First-principles data

compound & symmetry & theory & average volume per atom [Å3/atom] & experiment \\
\hline
C4GeS2SiTi8 & Imm2, orthorhombic & PBEsol & 12 & - \\
barium cuprate & P3121, trigonal & r2SCAN & 16 & - \\
TaRhCu2Ni2 & Imm2 & r2SCAN & 12 & - \\
NbAg2 & P6/mmm & r2SCAN+D3(BJ)+SOC & 17 & - \\
FeSn & Cmmm & PET-OMat-S (machine-learned potential) & 18 & FeSn (P6/mmm): volume = 18.15 Å³/atom (diffraction) \\
CoNi2RuSi2 & Pmn21, orthorhombic & HSE06 & 12 & - \\
MnSc2Si2Ti & P-4m2, tetragonal & PBEsol & 16 & - \\
Ca3Ni7Si2 & R-3m, rhombohedral & PBEsol & 14 & - \\
AuCa3Pd2 & Cmmm, orthorhombic & PET-OMat-S (machine-learned potential) & 23 & - \\
CoGeSc2Si & C2/m, monoclinic & SevenNet-0 (machine-learned potential) & 17 & - \\
InPt2Sc2 & P4/mbm, tetragonal & PBEsol & 19 & - \\
Ba2Bi2Ca2S & Fmmm, orthorhombic & HSE06 & 36 & - \\
Li9SbAs2 & Immm & PBEsol & 15 & - \\
AsIr2S2Sb & P21, monoclinic & r2SCAN & 18 & - \\
L12 PbPt3 & Pm-3m, cubic & PBEsol & 17 & volume = 16.71 Å³/atom (diffraction) \\
CoGaRh2V12 & Fm-3, cubic & r2SCAN & 13 & - \\
As3Cd4P5 & P1, triclinic & r2SCAN & 25 & - \\
TlHF2 & I4/mcm & HSE06 & 16 & - \\
Ag2Au6InSb & C2, monoclinic & vdW-DF-cx & 18 & - \\
Au5CuSn6 & P-31m, trigonal & r2SCAN & 22 & - \\
In2Ga2B4As5P3 & P1 & PBEsol & 18 & - \\
Cu3Ga2Y & P63/mmc, hexagonal & PBEsol & 16 & - \\
Cu6NiPt3Sc6 & P-6, hexagonal & r2SCAN & 17 & - \\
FeHf2N2 & I4/mmm, tetragonal & r2SCAN & 12 & - \\